Computed values

Crystal & Space group & Case & Method & Remark & Magnetic moment per atom [Bohr magnetons per atom] & lab value \\
\hline
tetragonal Mn2 Sn2 Tm1 & I4/mmm & - & DFT-r2SCAN & - & 1.9 & - \\
Co4PtNi3 & C2/m & -2.25% biaxial strain in the (100) plane & DFT (LDA) & - & 1.1 & - \\
NbMoCo6 & P4/mmm & - & LDA+SOC & - & 0.4 & - \\
tetragonal Fe3 Hf4 Rh1 & P4/mmm & - & HSE12s & - & 0.7 & - \\
monoclinic Fe1 In1 O8 Ta2 & Cm & - & DFT-HSE06 & - & 0.4 & - \\
C10H12Br2CuN4O2 & P-1 & at 2 GPa & r2SCAN+D3(BJ) & - & 0.0 & - \\
cubic Al1 La2 Mn1 Se6 & Fm$\bar{3}$m & - & AM05 & - & 0.4 & - \\
trigonal F6 Ga1 K1 Ni1 & P312 & spins parallel & DFT (LDA) & - & 0.2 & - \\
rhombohedral Al1 Co1 F6 & R$\bar{3}$ & - & DFT-PBEsol & - & 0.5 & - \\
tetragonal Mn1 O4 Rb3 & I$\bar{4}$2m & at 2 GPa & PBEsol+U & - & 0.2 & - \\
MoFe3B4 & Cc & - & DFT-PBEsol & - & 0.3 & - \\
Ni2FeTaO6 & R3 & - & DFT-HSE06 & - & 0.5 & - \\
tetragonal Cu3 Fe6 Ni2 Pd1 & P4/mmm & -2.25% biaxial strain in the (001) plane & DFT-HSE06 & - & 1.7 & - \\
VPt3Se6Te2 & P3m1 & - & r2SCAN+D3(BJ) & - & 0.1 & - \\
cubic ZrCuF$_6$ & Fm$\bar{3}$m & - & DFT-r2SCAN & - & 0.1 & - \\
tetragonal Cr1 In1 Pt2 & P4/mmm & +1.2% biaxial strain in the (001) plane & DFT-HSE06 & doubtful: the run may have ended in a false, metastable or unconverged electronic or spin state & 0.0 & - \\
AgCrF5 & Immm & spins alternating (110) planes & DFT-PBEsol & - & 0.0 & - \\
orthorhombic Ga2 Mn1 O8 Sb1 & Cmmm & at 20 GPa & v2-sregTM & - & 0.2 & - \\
orthorhombic Au1 Fe2 Pd6 & Fmmm & spins alternating (100) planes & DFT-r2SCAN & - & 0.0 & - \\
orthorhombic Fe1 Ni4 Rh1 & Amm2 & +1% biaxial strain in the (001) plane & DFT-PBEsol & - & 1.0 & - \\
MgRh4CoGa2 & P4/mmm & +2.4% shear strain between [001] and [110] & DFT-PBEsol & - & 0.4 & - \\
L12 Fe$_3$Ge & - & +3% biaxial strain in the (001) plane, other dimensions held & DFT (LDA) & - & 1.6 & unstrained Fe3Ge (Pm-3m): net moment = 1.65 μB/atom (by magnetisation measurements) \\
orthorhombic Pt1 Pu1 & Cmcm & - & HLE17 & - & 3.0 & saturation moment per atom = 0.1 μB (CrB type, approximate, magnetization) \\
monoclinic S3 Se1 Sn2 Te2 V1 & Cm & - & DFT (LDA) & - & 0.1 & - \\
Ag2FeCuP2O8 & P-4 & +1.5% uniaxial strain along [001] & DFT-PBEsol & - & 0.4 & - \\
trigonal Bi1 Cl6 K1 Mn1 & P312 & spins alternating (10-11) planes & DFT-PBEsol & - & 0.0 & - \\
Co4Rh & I4/m & at 4 GPa & DFT-PBEsol & - & 1.5 & - \\
monoclinic F2 Mn1 S6 & C2/m & spins alternating (001) planes & r2SCAN+rVV10 & - & 0.0 & - \\
monoclinic O4 Ta1 Ti1 & P2/c & - & DFT (LDA) & - & 0.1 & - \\
trigonal Mn1 O6 Pb1 W1 & P312 & spins 90° spiral & AM05 & - & 0.0 & - \\
tetragonal Bi1 F8 Na1 Ni2 & I422 & - & PBE+U & - & 0.3 & - \\
VSn2PtSe8 & P3m1 & +1.6% uniaxial strain along [0001], other dimensions held & r2SCAN+rVV10 & - & 0.1 & - \\